According to WC, Rb3Cl2I (P-6m2, hexagonal) has a directional harmonic mean hole mass ⟨1/mh*⟩⁻¹ of 1.227 mₑ.

According to DFT (PBE), the sodium indium oxide NaInO2 (R-3m, rhombohedral) has a computed minimum direct energy gap of 2.168 eV. When it is measured, the band gap is 3.85 eV (powder, diffuse reflectance).

At the DFT (PBE) level, the niobium tungsten sulfide NbWS4 (P-6m2, hexagonal) shows a DOS near EF (about ±0.2 eV) of 0.431 states/eV per atom.

According to DFT (PBE), WC-type MoP ((0001)-plane biaxial strain: +2%) has an atomic volume of 15.0 Å3/atom. Experiment gives unstrained MoP (P-6m2) a volume of 14.35 Å³/atom (diffraction).

According to DFT (PBEsol), Pt7Ni intermetallic (P2/m, monoclinic) ((001)-plane biaxial strain: -2%) has a lattice constant a of 4.644 Å, a unit-cell edge length b of 2.690 Å, a c lattice constant of 9.271 Å, a ρ of 20.73 g cm⁻³, an average nearest-neighbor distance of 2.673 Å and a shortest Ni nearest-neighbour distance of 2.670 Å.

At the GFN1-xTB (tight binding) level, FeB3N4 (P-6m2, hexagonal) shows a compression modulus of 125 GPa.

At the DFT (PBE) level, the strontium titanium hafnium oxide Sr3Ti2HfO9 (P4/mmm, tetragonal) shows a lattice constant a of 4.026 Å, a c lattice constant of 11.97 Å, a ρ of 5.827 g cm⁻³ and an average nearest-neighbor distance of 2.141 Å.

At the DFT (LDA) level, AlB2-type TiB2 (P6/mmm, hexagonal) shows a density of states at the Fermi level of 0.131 states/eV per atom, a GH of 277.9 GPa, a polycrystalline Young's modulus (Hill) of 626.6 GPa, an elastic stiffness coefficient c11 of 699.6 GPa, an elastic stiffness coefficient c12 of 79.42 GPa and an elastic stiffness coefficient c13 of 122.5 GPa. Measurements on it find a shear modulus of 230 GPa (300 K), a Young's modulus of 550 GPa (ceramic, sintered), a C11 of 690 GPa (single crystal), a C12 of 48.98 GPa (single crystal, 300 K) and a C13 of 93 GPa (single crystal, dynamic resonance).